Simulation summary

[HSE] CsLiCdO2 (space group #156): calculated band gap Eg = 2.74 eV
[HSE06+D3(BJ)] tantalum diselenide (TaSe2) (space group #166), uniaxial ε_[11-20] = -2.25%, ε⊥ = 0: calculated band gap Eg = 0.00 eV; vs measured: unstrained TaSe2 (P63/mmc): band gap = 0 eV (a metal, no gap)
[HSE] Pb3CdTeS3 (space group #47): calculated band gap Eg = 0.34 eV
[TASK] Li2RbPSe2S2 (space group Fmm2): calculated band gap Eg = 3.01 eV
[RS-DDH] Ba2LaTaO6 (space group #87): calculated band gap Eg = 5.72 eV
[HSE] ZrWO4 (space group #7) (remark: doubtful): calculated band gap Eg = 0.30 eV
[HSE] Ta2Nb2CN (space group P3m1), -2% biaxial strain in the (0001) plane: calculated band gap Eg = 0.00 eV
[GLLB-SC] 2H β-gallium(II) selenide, +0.75% strain applied along the [1-100] axis: calculated band gap Eg = 1.70 eV; vs measured: unstrained GaSe (P63/mmc): band gap = 1.98 eV (295 K, optical absorption)